crystal, space group, measured, functional, result
RaCa₂Sn₃Te₃O₁₈, P312, -, r2SCAN meta-GGA, density ρ 5.69 g/cc; signed distance to the hull of all other phases (positive above) 0 meV atom⁻¹; cohesive energy (E_coh) 4.65 eV/atom
kagome FeSn, -, -, r2SCAN meta-GGA, density ρ 7.89 g/cc; signed distance to the hull of all other phases (positive above) 69 meV atom⁻¹; cohesive energy (E_coh) 3.89 eV/atom; electronic density of states at the Fermi level N(E_F) 0.45 per eV per atom
wurtzite MgS, P6₃mc, "MgS (Fm-3m): cohesive energy 4.04 eV per atom (with the zero-point energy taken out); MgS (NaCl type, Fm-3m): density 2.66 g/cm³", r2SCAN+rVV10, density ρ 2.08 g/cc; signed distance to the hull of all other phases (positive above) 49 meV atom⁻¹; cohesive energy (E_coh) 4.10 eV/atom
CsZnAl₂As₃, P4₂/mmc, -, r2SCAN meta-GGA, density ρ 4.48 g/cc; signed distance to the hull of all other phases (positive above) 46 meV atom⁻¹; cohesive energy (E_coh) 3.16 eV/atom
Ga₃PTe₃, Cc, -, r2SCAN meta-GGA, density ρ 5.27 g/cc; cohesive energy (E_coh) 3.08 eV/atom
Nb₆V₃O₁₁, P1, -, r2SCAN+U, density ρ 6.22 g/cc; signed distance to the hull of all other phases (positive above) 37 meV atom⁻¹
Ba₃PCl₃, Pm3̄m, -, r2SCAN+rVV10, density ρ 3.55 g/cc; signed distance to the hull of all other phases (positive above) 62 meV atom⁻¹; cohesive energy (E_coh) 4.40 eV/atom
skippenite (Bi₂TeSe₂), -, "density 7.94 g/cm³ (tetradymite structure, from X-ray cell)", r2SCAN meta-GGA, density ρ 7.25 g/cc; signed distance to the hull of all other phases (positive above) 41 meV atom⁻¹; cohesive energy (E_coh) 2.72 eV/atom
Sr2RhO4, I41/acd, -, r2SCAN meta-GGA, density ρ 5.93 g/cc; signed distance to the hull of all other phases (positive above) -17 meV atom⁻¹; cohesive energy (E_coh) 5.13 eV/atom; electronic density of states at the Fermi level N(E_F) 0.37 per eV per atom
Ag₂BeSiSe₄, I4̄2m, -, revTPSS, density ρ 5.30 g/cc
YB₂C, Pbam, -, r2SCAN meta-GGA, density ρ 4.73 g/cc; signed distance to the hull of all other phases (positive above) -8 meV atom⁻¹; cohesive energy (E_coh) 6.64 eV/atom; electronic density of states at the Fermi level N(E_F) 0.20 per eV per atom
IrSbAs, P2₁/c, "density 11.04 g/cm³ (arsenopyrite, 298 K)", r2SCAN+rVV10, density ρ 10.88 g/cc; cohesive energy (E_coh) 4.90 eV/atom
Rb₂ZrTe₃, P2₁/c, -, r2SCAN meta-GGA, density ρ 4.49 g/cc; signed distance to the hull of all other phases (positive above) -20 meV atom⁻¹; cohesive energy (E_coh) 3.57 eV/atom
LuPd3Se4, Pm-3n, -, r2SCAN meta-GGA, density ρ 7.97 g/cc; signed distance to the hull of all other phases (positive above) 86 meV atom⁻¹; cohesive energy (E_coh) 4.16 eV/atom; electronic density of states at the Fermi level N(E_F) 0.38 per eV per atom
Cu₃GaAl₂O₆, P3̄m1, -, r2SCAN meta-GGA, density ρ 5.55 g/cc; signed distance to the hull of all other phases (positive above) 9 meV atom⁻¹; cohesive energy (E_coh) 5.25 eV/atom
MgPd₃B, I4/mcm, -, r2SCAN meta-GGA, density ρ 8.31 g/cc; signed distance to the hull of all other phases (positive above) 67 meV atom⁻¹; cohesive energy (E_coh) 4.51 eV/atom; electronic density of states at the Fermi level N(E_F) 0.34 per eV per atom